Rb2Pd(NO2)2Cl2 (Cmce): calculated and measured properties

Volume. Calculations give 20.44 Å³/atom with DFT (r2SCAN), 20.08 Å³/atom with DFT (PBEsol), 21.59 Å³/atom with hybrid DFT (HSE06) and 21.95 Å³/atom with PET-OMat-S (machine-learned potential). Experiment gives 20.71 Å³/atom (diffraction).